| crystal | space group | system | functional | remark | mean atomic volume [Å^3/atom] | experiment |
|---|---|---|---|---|---|---|
| C6Cl4S6Ru2 | C2/m | at 2 GPa | r2SCAN+rVV10 | - | 23.1 | - |
| Mg3Y2CuAu | C2 | Amm2 order | r2SCAN | - | 23.2 | - |
| intermetallic YNi₂In | P6₃/mmc | - | MACE-MPA-0 (machine-learned potential) | - | 18.3 | - |
| Mg₂PbHg₄Se₇ (magnesium lead mercury selenide) | R3m | at 1 GPa | PET-OMat-S (machine-learned potential) | - | 30.2 | - |
| LuS (lutetium sulfide) | P6₃/mmc | - | PBEsol | - | 18.9 | LuS (Fm-3m): volume = 19.21 Å³/atom (diffraction) |
| intermetallic CoAlY | Pnma | - | PBEsol | - | 17.4 | - |
| intermetallic Y₄CoRhPd | P2/m | - | HSEsol+SOC | - | 21.6 | - |
| PbGeBr₄ | P2/m | - | r2SCAN+rVV10 | - | 32.0 | - |
| Sr₄Sn₃O₁₀ (strontium tin oxide) | I4/mmm | +2.4% biaxial strain in the (100) plane | r2SCAN | - | 14.6 | - |
| intermetallic SrPdTl | P6̄2m | - | HSE06 | - | 25.8 | - |
| ST12 Ge | - | - | GFN1-xTB (tight binding) | - | 22.4 | volume = 20.45 Å³/atom (diffraction) |
| α-Ta₅Si₃ | I4/mcm | - | r2SCAN | - | 15.8 | volume = 15.76 Å³/atom (diffraction) |
| Mg3Be4S3Te4 | R3m | - | PET-OMat-S (machine-learned potential) | - | 23.2 | - |
| NbO | Pm-3m | - | OFR2 | - | 12.3 | volume = 12.44 Å³/atom (diffraction) |
| Y₃CoGaS₇ (yttrium cobalt gallium sulfide) | P6₃ | no spin | r2SCAN | - | 20.1 | - |
| intermetallic TaAu₃ | Fm3̄m | - | PBEsol+SOC | - | 16.9 | - |
| MoCo₃Si₄ (molybdenum cobalt silicide) | R3 | - | MACE-MPA-0 (machine-learned potential) | - | 11.8 | - |
| Sn₂GaAlBa₂H₂ | P3m1 | - | r2SCAN | - | 24.4 | - |
| Hf₂GaN (hafnium gallium nitride) | P6₃/mmc | - | r2SCAN | - | 15.4 | - |
| intermetallic W₂CoPt₂Ni | P4mm | - | MACE-MPA-0 (machine-learned potential) | - | 14.2 | - |
| MnWO₄ (manganese tungsten oxide) | P2/c | - | CHGNet 0.3.0 (machine-learned potential) | - | 12.2 | volume = 11.50 Å³/atom (diffraction) |
| LaCoSb (lanthanum cobalt antimonide) | I4₁md | - | r2SCAN+rVV10 | - | 23.4 | - |
| Co7Al | Fm-3m | +0.8% biaxial strain in the (001) plane | EAM (force field) | - | 11.8 | - |
| In₃O (indium oxide) | P6₃22 | - | MACE-MPA-0 (machine-learned potential) | - | 22.5 | - |
| Na₂CoS₂ (sodium cobalt sulfide) | Ibam | - | r2SCAN | - | 20.3 | - |
| V₂Ti₂CN₃ | Cmmm | +3.6% uniaxial strain along [001] | PBEsol | - | 9.2 | - |
| K₃SbO₄ | P4̄3n | -3% biaxial strain in the (001) plane | r2SCAN | - | 19.7 | - |
| intermetallic BaIrGa₂ | R3̄m | - | r2SCAN | - | 23.7 | - |
| PbIn₂Cl₂Br₂ | C2/m | -2.4% biaxial strain in the (001) plane | rVV10 | - | 33.3 | - |
| CoSr₂SbO₆ | I4/m | - | PBEsol | not the ground state | 12.1 | - |
| intermetallic TaRu₂RhAl₂ | P4mm | - | PBEsol | - | 14.1 | - |
| intermetallic Sc₃Hf₂TaIr₆ | Cmmm | - | r2SCAN+SOC | - | 16.8 | - |